HISS predicts that Ru substituting for Fe (site 2 of 2) in LiFeO3 (P1) (1 in 6) (remark: not the ground state; doubtful) has a calculated widest gap near the Fermi level of 2.076 eV. r2SCAN+D3(BJ) gives WMoSSe3 (P2/m) a calculated widest gap near the Fermi level of 0.921 eV and a calculated gap between filled and empty levels of 0.921 eV. GW (G0W0@HSE06) predicts that BeZn3S2Se2 (Cmm2) has a calculated widest gap near the Fermi level of 3.691 eV and a calculated gap between filled and empty levels of 3.691 eV. HSE06+D3(BJ) gives Ga8TeSe6S (P3m1) a calculated widest gap near the Fermi level of 1.266 eV and a calculated gap between filled and empty levels of 1.266 eV. rVV10 predicts that Te at the S position (TeS) (site 1 of 2) in SnS (P4/m) (1 out of 16) has a calculated widest gap near the Fermi level of 0.419 eV and a calculated gap between filled and empty levels of 0.419 eV. As measured, undoped SnS (orthorhombic (GeS-type, Pnma)) has a band gap of 1.16 eV (single crystal, 20 K, x-polarised optical absorption). HSE06 predicts that the neutral Mg vacancy (VMg) in MgY2S4 (Cmc2_1) (28-site supercell) has a calculated widest gap near the Fermi level of 2.020 eV and a calculated gap between filled and empty levels of 0.000 eV. In the lab, undoped MgY2S4 (monoclinic) shows a band gap of 2.38 eV. r2SCAN gives Ba substituting for Cs in Cs2ZnPo2 (C2/c) (1 in 12) (remark: doubtful: the moment doesn't fit the electron count, so bands are partly filled on this k-mesh) a calculated widest gap near the Fermi level of 1.545 eV and a calculated gap between filled and empty levels of 0.000 eV. DD-r2SCANH+SOC predicts that a neutral Ti antisite on the Pt site (TiPt) in TiPtS3Se (Cm) (36-site supercell) has a calculated widest gap near the Fermi level of 0.958 eV and a calculated gap between filled and empty levels of 0.958 eV. r2SCAN+D3(BJ)-ATM gives N at the O position (NO) (site 1 of 7) in Y3TaO7 (P-1) (1 out of 28) (remark: doubtful) a calculated widest gap near the Fermi level of 2.260 eV. PBE0 predicts that a neutral K vacancy in Fr3K2AgSb2 (R-3m) (32-atom cell) (remark: doubtful: the k-mesh, or the interpolation on it, may be too coarse) has a calculated widest gap near the Fermi level of 0.968 eV. r2SCAN+SOC predicts that Sr4PbO5 (I4) has a calculated widest gap near the Fermi level of 2.931 eV and a calculated gap between filled and empty levels of 2.931 eV. WC gives Li2InGaSe4 (I-4) a calculated widest gap near the Fermi level of 1.834 eV and a calculated gap between filled and empty levels of 1.834 eV. BLYP gives Ba3SrTa2O9 (P63/m) a calculated widest gap near the Fermi level of 4.236 eV and a calculated gap between filled and empty levels of 4.236 eV. optB88-vdW gives Al at the Ti position (AlTi) in TiS3 (P2_1/m) (1 out of 8) (remark: doubtful) a calculated widest gap near the Fermi level of 0.268 eV. Experiment gives undoped TiS3 (P21/m) a band gap of 0.9 eV (77 K, photocurrent spectroscopy). LDA gives As substituting for Zn in Ag2ZnSiO4 (Pc) (1 in 4) a calculated widest gap near the Fermi level of 0.710 eV and a calculated gap between filled and empty levels of 0.000 eV. DD-PBE0 gives TlSnGaF6 (P3) a calculated widest gap near the Fermi level of 7.004 eV and a calculated gap between filled and empty levels of 7.004 eV. LC-ωPBE predicts that Al7P6As (R3m) has a calculated widest gap near the Fermi level of 6.341 eV and a calculated gap between filled and empty levels of 6.341 eV. GW (G0W0@r2SCAN) predicts that the neutral S vacancy (VS) (2-fold site) in TlPS3 (Immm) (40-site supercell) has a calculated widest gap near the Fermi level of 3.346 eV and a calculated gap between filled and empty levels of 3.346 eV. DD-RSH-CAM predicts that Ge at the Pb position (GePb) in K2PbSeTe (P-1) (1 out of 6) has a calculated widest gap near the Fermi level of 1.953 eV and a calculated gap between filled and empty levels of 1.953 eV. HSE06 gives a neutral S antisite on the Te site (STe) (site 3 of 5) in MgCd5STe5 (P3m1) (36-site supercell) a calculated widest gap near the Fermi level of 1.427 eV and a calculated gap between filled and empty levels of 1.427 eV. DD-r2SCANH predicts that Al at the Cu position (AlCu) in RaCuB2O5 (C2) (12.5% Al substitution) (remark: doubtful: the cell's symmetry or starting geometry may have kept it from a lower structure) has a calculated widest gap near the Fermi level of 3.159 eV. r2SCAN predicts that In at the Zn position (InZn) (site 1 of 3) in Cd2HgZn3S6 (P3m1) (1 out of 12) (remark: doubtful: the moment doesn't fit the electron count, so bands are partly filled on this k-mesh) has a calculated widest gap near the Fermi level of 0.945 eV and a calculated gap between filled and empty levels of 0.000 eV. HSE06 gives Ir substituting for Ag in Ag2O3 (Fdd2) (1 in 12) (remark: doubtful: it relaxed to a cell whose proportions differ from the given one's by over 8%) a calculated widest gap near the Fermi level of 0.879 eV and a calculated gap between filled and empty levels of 0.879 eV. M06-SX predicts that ordered Ba0.5Ca0.5Te2 (P4/nbm) has a calculated widest gap near the Fermi level of 1.209 eV and a calculated gap between filled and empty levels of 1.209 eV. HSE06 predicts that neutral interstitial O (O_i) in Sc3InGaN5 (R3m) (40-site supercell) has a calculated widest gap near the Fermi level of 1.735 eV and a calculated gap between filled and empty levels of 1.735 eV. HSE06 predicts that Te substituting for Sb (site 3 of 5) in Ga4Al2AsSb5 (P3m1) (1 in 20) has a calculated widest gap near the Fermi level of 0.299 eV and a calculated gap between filled and empty levels of 0.000 eV. HSE06 gives CsSr2Nb3O10 (P4/mmm) a calculated widest gap near the Fermi level of 2.891 eV and a calculated gap between filled and empty levels of 2.891 eV. HSE06 gives Se at the I position (SeI) in H6AlO4I (C2/c) (1 out of 4) a calculated widest gap near the Fermi level of 2.849 eV, a calculated gap between filled and empty levels of 1.774 eV, a net spin moment of the cell of 1 μB and a largest spin moment on one atom of 0.567 μB. r2SCANh gives Ge2Sb4STe7 (Cm) (remark: doubtful) a calculated widest gap near the Fermi level of 0.264 eV and a calculated gap between filled and empty levels of 0.264 eV. DD-RSH-CAM predicts that Bi2O2Se (I4/mmm) has a calculated widest gap near the Fermi level of 1.025 eV and a calculated gap between filled and empty levels of 1.025 eV. DD-PBE0 predicts that NaBa4CuC2O10 (I-42m) has a calculated widest gap near the Fermi level of 3.993 eV and a calculated gap between filled and empty levels of 3.993 eV. DD-RSH-CAM gives Sn4S6SeTe (Cm) a calculated widest gap near the Fermi level of 1.141 eV and a calculated gap between filled and empty levels of 1.141 eV.